Simulation summary

| Crystal | Symmetry | System | Theory | Remark | Result | expt. |
|---|---|---|---|---|---|---|
| Sn2Mn2S3Te | Pm | - | HSEsol | - | magnetic moment 0.00 Bohr magnetons per atom | - |
| K3Mg2BiO6 | C2/m | - | r2SCAN | - | electron band mass 0.53 mₑ | - |
| In2AlPAs2 | Cm | - | PBEsol | - | electron band mass 0.05 mₑ | - |
| Hf4AlPb | I422 | - | MS-B86bl | - | atomic volume 21.4 Å3/atom | - |
| Ba2PSbO6 | Fm-3m | - | SevenNet-l3i5+D3(BJ) (machine-learned potential) | - | lowest ω_opt(Γ) (< 0 if imaginary) -220.2 cm-1 | - |
| BeZnTeSe | Pmc21 | - | PBEsol+D3(BJ) | - | reciprocal of the direction-averaged inverse hole effective mass 0.358 mₑ | - |
| half-Heusler ZrIrAs | - | - | r2SCAN | - | atomic volume 19.2 Å3/atom | - |
| CoB | Pnma | -0.8% biaxial strain in the (001) plane | PBEsol | - | atomic volume 7.4 Å3/atom | unstrained CoB (Pnma): volume 7.86 Å³/atom (diffraction) |
| GaAl3SbAs3 | P3m1 | - | LDA | - | atomic volume 23.9 Å3/atom | - |
| ZnSnF6 | R-3 | -1.5% biaxial strain in the (0001) plane | TASK | - | calculated E_gap 6.02 eV | - |
| TiTa2Nb2 | C2/m | - | HSE06 | without LO-TO splitting | maximum zone-center phonon frequency (no LO-TO splitting) 202 cm-1 | - |
| MgO | P3m1 | +2.4% shear, axes [1-100] and [11-20] | r²SCAN+D4 | - | calculated E_gap 4.28 eV | unstrained MgO (Fm-3m): band gap 7.8 eV |
| HfAu5Al4 | P4/mmm | - | vdW-DF2 | - | atomic volume 19.0 Å3/atom | - |
| Bi4S4I3Cl | Cm | - | PET-OMat-S+D3(BJ) (machine-learned potential) | - | polycrystalline shear modulus in the Voigt-Reuss-Hill approximation 11.58 GPa; VRH Young's modulus 29.53 GPa; polycrystalline Poisson's ratio ν (Hill average) 0.275 | - |
| Na2TeBr4I2 | C2/m | - | PBEsol | - | atomic volume 33.1 Å3/atom | - |
| Rb2AgRhF6 | Fm-3m | on the lattice of Cs2AgRhF6 | r2SCAN | - | ε_s 9.2 | - |
| Rb6H4IBr | C2/m | - | HSE06 | - | compression modulus 11 GPa | - |
| La3YBi4 | Cmmm | +4.5% shear, axes [100] and [001] | r2SCAN | - | lowest ω_opt(Γ) (< 0 if imaginary) 45.94 cm-1 | - |
| KAlF2Cl2 | P4/mmm | - | PBEsol | - | electron band mass 0.42 mₑ | - |
| LaTaSi | P4/nmm | - | r2SCAN | - | free-carrier plasma energy averaged over all directions 3.032 eV; bare in-plane plasma frequency ω_p,ab 3.309 eV; c-axis unscreened plasma energy 2.380 eV; (ρλ)_avg over directions 21.71 10⁻¹⁶ Ω m²; ab-plane ρ × λ 18.58 10⁻¹⁶ Ω m²; ρ × λ parallel to the c axis 32.74 10⁻¹⁶ Ω m² | - |
| AlGa2NAs2 | Imm2 | +1.5% uniaxial strain along [100] | SevenNet-l3i5 (machine-learned potential) | without LO-TO splitting | maximum zone-center phonon frequency (no LO-TO splitting) 441 cm-1 | - |
| NbW2Mo | F-43m | - | HSE06 | - | compression modulus 281 GPa | - |
| Pd4InGaAl4 | C2/m | at 6 GPa | HSE06 | - | atomic volume 16.1 Å3/atom | - |
| HfPd6Zn | P4/mmm | (001) in-plane biaxial strain of -0.75% | r2SCAN | - | lowest ω_opt(Γ) (< 0 if imaginary) 97.04 cm-1 | - |
| YSc2Cu3O6 | C2/m | - | AM05 | - | atomic volume 13.5 Å3/atom | - |
| RbCaSbI6 | P312 | (0001) in-plane biaxial strain of -0.75% | PET-OMAD-S (machine-learned potential) | - | atomic volume 46.6 Å3/atom | - |
| ScLa | P-3m1 | - | PBEsol | - | ab-plane ρ × λ 12.30 10⁻¹⁶ Ω m²; ρ × λ parallel to the c axis 13.10 10⁻¹⁶ Ω m² | - |
| LaZnAl | Imm2 | -1% biaxial strain in the (001) plane | SevenNet-0 (machine-learned potential) | - | atomic volume 23.4 Å3/atom | - |
| Al | P6/mmm | - | HSE06 | - | lowest ω_opt(Γ) (< 0 if imaginary) -76.21 cm-1 | - |
| TiPtAuLi | I-4m2 | on the lattice of TiPtAuCu | PBEsol | - | ρ × λ parallel to the c axis 77.65 10⁻¹⁶ Ω m² | - |
| Pb3ZnSTe2Se | Pm | - | AM05 | - | calculated lowest direct band-gap energy E_dir 0.798 eV | - |
| SiC2N4 | Pn-3m | at a pressure of 1 GPa | HSE06 | - | calculated E_gap 5.58 eV | - |